PET-OMat-S (machine-learned potential) run on cubic Sc6Ga2N (scandium gallium nitride) (Fm-3m, cubic), (001) in-plane biaxial strain of +0.5% finished: volume per atom = 19.2 Å3/atom
HSEsol run on monoclinic MgAs2 (magnesium arsenide) (P21/m, monoclinic) finished: volume per atom = 19.7 Å3/atom
DFT (r2SCAN) run on monoclinic ZnHg4SSeTe3 (Cm, monoclinic) finished: volume per atom = 30.6 Å3/atom
WC run on fergusonite LaNbO4 (C2/c, monoclinic), +1.6% [001] uniaxial strain finished: volume per atom = 13.7 Å3/atom; vs lab value: unstrained LaNbO4 (C2/c): volume = 13.85 Å³/atom (diffraction)
TM run on TaMoGe2Si2 (Amm2) finished: volume per atom = 14.6 Å3/atom
r2SCAN+rVV10 run on cubic ScAuZnIn intermetallic (F-43m, cubic) finished: volume per atom = 18.4 Å3/atom
DFT (r2SCAN) run on tetragonal B2AsN (P-4m2, tetragonal) finished: volume per atom = 9.5 Å3/atom
HSEsol run on cubic V2MoFe intermetallic (Fm-3m, cubic) finished: volume per atom = 12.4 Å3/atom
AM05 run on tetragonal Mg4IrCu intermetallic (I422, tetragonal), at 10 gigapascals finished: volume per atom = 16.0 Å3/atom
r2SCAN+D3(BJ) run on tetragonal KRbRuO2Cl4 (I-4m2, tetragonal) finished: volume per atom = 23.9 Å3/atom
DFT (LDA) run on hexagonal MoTe2, -1% [0001] uniaxial strain finished: volume per atom = 23.5 Å3/atom; vs lab value: unstrained MoTe2 (P63/mmc): volume = 24.96 Å³/atom (diffraction)
DFT (PBEsol) run on orthorhombic Zn2InNO2 (Cmc21, orthorhombic) finished: volume per atom = 13.0 Å3/atom
r2SCAN+D3(BJ) run on hexagonal TaSe2 (tantalum selenide) (P-6m2, hexagonal), (0001) in-plane biaxial strain of -1% finished: volume per atom = 21.7 Å3/atom; vs lab value: unstrained TaSe2 (P63/mmc): volume = 21.75 Å³/atom (diffraction)
DFT (r2SCAN) run on tetragonal Ni2GaAl intermetallic (P4/mmm, tetragonal) finished: volume per atom = 11.8 Å3/atom
DFT (LDA) run on monoclinic BaMgCu2 intermetallic (C2/m, monoclinic) finished: volume per atom = 22.7 Å3/atom
hybrid DFT (HSE06) run on chalcopyrite ZnSnN2 finished: volume per atom = 13.5 Å3/atom
MACE-MPA-0 (machine-learned potential) run on hexagonal Eu2PdCuP2 (europium palladium copper phosphide) (P-6m2, hexagonal) finished: volume per atom = 20.3 Å3/atom
HSEsol run on orthorhombic MoRhAg intermetallic (Imm2, orthorhombic) finished: volume per atom = 14.6 Å3/atom
hybrid DFT (HSE06) run on cubic Li2MgZn intermetallic (Fm-3m, cubic) finished: volume per atom = 17.1 Å3/atom
OFR2 run on orthorhombic ZnTiO3 (zinc titanium oxide) (Pnma, orthorhombic) finished: volume per atom = 9.9 Å3/atom
r2SCAN+rVV10 run on orthorhombic Hf3NbC4 (hafnium niobium carbide) (Cmmm, orthorhombic) finished: volume per atom = 12.0 Å3/atom
DFT (r2SCAN) run on orthorhombic CsNaAu2F8 (cesium sodium gold fluoride) (Imm2, orthorhombic) (remark: doubtful: it relaxed to a cell whose proportions differ from the given one's by over 8%) finished: volume per atom = 17.3 Å3/atom
DFT (LDA) run on Ir2Rh (Immm) finished: volume per atom = 13.6 Å3/atom
rVV10 run on Tl2O2FI (Pmm2) finished: volume per atom = 20.7 Å3/atom